Within PBEsol, β1-Cu3Al is found to have an atomic volume of 12 Å3/atom.
Within EAM (force field), Al (aluminum) (pressure: 3 GPa) is found to have an atomic volume of 16 Å3/atom. When Al (Fm-3m) at ambient pressure is measured, the volume is 16.60 Å³/atom (diffraction).